Within r2SCAN, In2AlSe4 in I-4 (+1.5% biaxial strain in the (001) plane) is found to have a density of states within about 0.2 eV of the Fermi level of 0.330 states/eV per atom, an energy relative to the unstrained cell of 0.967 meV/atom and a mean in-plane stress, positive in tension of 0.316 GPa.

Within HSE06+D3, Sb2AsS2 in C2/m is found to have a computed smallest direct gap of 0.825 eV.

Within r²SCAN+D3(BJ), C14H16N2O6 in P-1 (at 8 GPa) is found to have a lowest optical phonon at the zone centre (negative if imaginary) of 108.5 cm⁻¹.

Ag2ZnSiS4 in Pc (+1% uniaxial strain along [001]) was studied in PBEsol+D3, where its hole mass (harmonic mean over directions) equals 0.913 m_e.

Within PBEsol, Na2Al2As3 in P21/c (+1.2% biaxial strain in the (010) plane) is found to have a computed smallest direct gap of 1.141 eV.

Within PBEsol, MgIr2Sn2 in P4/nmm is found to have an energy of formation of -0.11 eV/atom.

Within PET-OMat-S (machine-learned potential), Co3Ni2AgSb6 in R-3 (remark: without LO-TO splitting) is found to have a top optical phonon of 245 cm-1.

Within EAM (force field), Fe3Ni5 in R-3m (at 2.5 GPa) is found to have a volume of 10.5 Å³/atom.

PtPd5As in P4/mmm was studied in PBEsol, where its energy of formation equals -0.20 eV/atom.

Within EV93, cubic antiperovskite Sr3SnO (-1% biaxial strain in the (001) plane) is found to have a computed band gap of 0.00 eV.

Ta3Ir4Ag in P4/mmm was studied in SOGGA, where its volume equals 15.5 Å³/atom.

Co8Fe4GaSi3 in Pm-3m was studied in SevenNet-0 (machine-learned potential), where its volume equals 11.3 Å³/atom.

Co3Pb in Cmcm was studied in PBEsol, where its net moment equals 0.85 μB/atom.

Within mBEEF, TlIBr6 in R-3m is found to have a volume of 41.3 Å³/atom.

Sr2CaB6O12 in R-3 (on the lattice of Ba2CaB6O12) was studied in WC, where its hole mass (harmonic mean over directions) equals 3.002 m_e.

C5H8F4N2O in C2/c was studied in r²SCAN+D3(BJ), where its lowest optical phonon at the zone centre (negative if imaginary) equals 23.49 cm⁻¹.

silicon(IV) bromide (SiBr4) in C2/c (at 8 GPa) was studied in PBEsol+D3(BJ), where its computed smallest direct gap equals 4.058 eV.

C2I4O2Pt2 in C2/c (at 4 GPa) was studied in r²SCAN+D3(BJ), where its mean electron mass equals 0.98 m_e.

Within r²SCAN+D3(BJ), C8H6N2S6 in P21/c (remark: doubtful: two programs disagree under rVV10) is found to have a lattice constant a of 4.028 Å. Experimentally, it has a = 4.046, b = 9.986, c = 14.858 Å (single crystal, 150 K, single-crystal X-ray diffraction, on the paper's own axes).

MgGaAlSe2STe in P1 was studied in PET-MAD-S 1.6 (machine-learned potential), where its volume equals 26.4 Å³/atom.

Within GFN1-xTB (tight binding), B7N4P3 in I-4m2 (+2% uniaxial strain along [100]) is found to have a mean electron mass of 1.96 m_e.

Within PBEsol, C15 HfFe2 in Fd-3m is found to have a density of states within about 0.2 eV of the Fermi level of 0.795 states/eV per atom, a spin polarisation near the Fermi level of -3.52 %, a shear modulus (Hill average) of 87.88 GPa, a Young's modulus (Hill average) of 227.4 GPa, an elastic constant C11 of 276.4 GPa and an elastic constant C12 of 137.4 GPa.

Within r²SCAN+rVV10+SOC, Ga2Te2ClBr in Cm is found to have a volume of 31.7 Å³/atom.

LiHfPtGa in F-43m was studied in PBEsol (remark: doubtful: two programs disagree under PBEsol), where its extinction coefficient at 589 nm equals 0.633, its refractive index at 193 nm equals 1.398 and its extinction coefficient at 193 nm equals 2.986.